Calculated properties

r²SCAN+D3(BJ) predicts that a sheet of monoclinic In$_{4}$Se$_{3}$S (space group C2/m, No. 12) (2-layer stack) has a cleavage energy E$_{cl}$ of 0.3 J/m². DFT-r2SCAN predicts that a Ge substitutional on Al (Ge$_{\mathrm{Al}}$) (site 1 of 2) in monoclinic ScAlN$_{2}$ (space group Cm, No. 8) (1/9 substitution) has a substitutional energy of 3.9 eV. DFT (LDA) predicts that the (10-10) surface of wurtzite GaAs (space group P63mc) (13.7 Å film) has an ionisation energy of 5.1 eV. In the lab, GaAs (F-43m) shows an ionisation energy of 5.56 eV. DFT-PBE predicts that tetragonal strontium disilicide has a volume of 23 Å^3/atom. When it is measured, the volume is 22.63 Å³/atom (diffraction). DFT-r2SCAN gives a Zn substitutional on Li (Zn$_{\mathrm{Li}}$) (site 1 of 2) in tetragonal Li$_{4}$NaF$_{5}$ (space group I4/mmm, No. 139) (1/20 substitution) a substitutional energy of 5.3 eV. PW91 gives the β-disodium disulfide (11$\bar{2}$0) surface (slab thickness = 11.1 Å) an electron affinity χ of 2.9 eV. revPBE predicts that the fcc cobalt metal (0 0 1) surface (slab thickness = 15.6 Å) (remark: doubtful: it includes the strain energy of another functional's geometry) has a γ$_{surf}$ of 2.3 J/m². In the lab, Co (Fm-3m) shows a mean surface energy of 2.282 J/m² (high temperature, near melting point). PBE+D3(BJ) gives rhombohedral NaSbTe$_{2}$ (space group R$\bar{3}$m, No. 166) (remark: doubtful: it includes the strain energy of another functional's geometry) a formation energy from the elements of -0.5 eV per atom. DFT-PBE predicts that monoclinic GeSi$_{3}$O$_{8}$ (space group P2/m, No. 10) has a unit-cell parameter a of 4.291 Å, a b of 2.747 Å, a unit-cell parameter c of 8.607 Å, a mass per unit volume of 4.663 g/cc, a mean nearest-neighbour (NN) spacing of 1.803 Å and a Ge–neighbour distance averaged over the 6 closest atoms of 1.888 Å. DFT-r2SCAN gives AlN (space group Fm-3m) a unit-cell parameter a of 4.034 Å. Experiment gives it a = 4.045 Å (rock-salt (B1), X-ray powder diffraction). DFT-PBEsol predicts that the ilmenite-type zinc tin trioxide (0001) surface (space group R$\bar{3}$, No. 148) (slab thickness = 9.4 Å) has an electron affinity χ of 4.8 eV. DFT-PBE gives the orthorhombic In$_{2}$GaSb$_{3}$ (0 1 0) surface (space group Imm2, No. 44) (slab thickness = 13.8 Å) a calculated E$_{gap}$ of 0.2 eV.